Calculated properties

Task: estimate the PBEsol result for Cu4O3 (I41/amd).
Answer: shear modulus 19 GPa and Young's modulus E 54 GPa

Task: estimate the r2SCAN+rVV10 result for NiNb4S8 (P63/mmc).
Answer: crystallographic density Dx 4.99 g/cm3, formation energy ΔEcp relative to the most competing phases -9 meV atom⁻¹, cohesive energy Ec 5.58 eV per atom and density of states at the Fermi level 0.31 per eV per atom

Q: What does r2SCAN+D4 give for a (20-21)-oriented CS2O3F2 surface (P3121)?
A: The E_surf is 0.14 J/m2.

Q: What does r2SCAN+rVV10 give for RuTb2LiO6 (P21/c)?
A: The cell volume per atom is 11.2 Å³ per atom.

Q: What does r2SCAN+rVV10 give for Pb3TiO5 (P21)?
A: The bulk modulus K is 31 GPa.

Task: estimate the r2SCAN result for CdCa2P2 (Cmc21).
Answer: magnetization M 0.00 μB per atom

Q: What does HSE06 give for ordered Ba1.5Ca0.5PCl (Cm)?
A: The calculated minimum direct band gap is 1.95 eV.

Q: What does r2SCAN+U give for LiMn2(PO4)2·2H2O (P1)?
A: The formation energy is -2.02 eV per atom.

Task: estimate the r2SCAN result for Zn2Sr (Imma).
Answer: formation energy -0.25 eV per atom

Task: estimate the r2SCAN+rVV10 result for ordered Cd0.8Zn0.2Te (I-4).
Answer: shear modulus 15 GPa and Young's modulus E 41 GPa

Task: estimate the HSE06 result for Al2TeS2 (I41md).
Answer: calculated minimum direct band gap 3.68 eV

Q: What does r2SCAN give for VPtO4 (I41md)?
A: The highest magnetic moment on any atom is 0.84 Bohr magnetons, the μ_0M_s is 0.00 T and the ferromagnetic stabilization energy relative to the lowest competing magnetic order is -6 meV per magnetic atom.

Task: estimate the r2SCAN result for Na2B2Se7 (C2/c).
Answer: shear modulus 10 GPa and Young's modulus E 26 GPa

Task: estimate the HSE06 result for defect chalcopyrite zinc selenogallate.
Answer: calculated minimum direct band gap 2.52 eV
When it is measured, the band gap is 2.2 eV (defect chalcopyrite, 298 K, approximate).

Q: What does r2SCAN+U give for Ga2VO4 (P4122)?
A: The highest magnetic moment on any atom is 2.16 Bohr magnetons, the μ_0M_s is 0.00 T and the ferromagnetic stabilization energy relative to the lowest competing magnetic order is -176 meV per magnetic atom.

Q: What does r2SCAN+rVV10 give for antifluorite dilithium sulfide?
A: The cell volume per atom is 15.2 Å³ per atom.
Measurements on it find a volume of 15.62 Å³/atom (diffraction).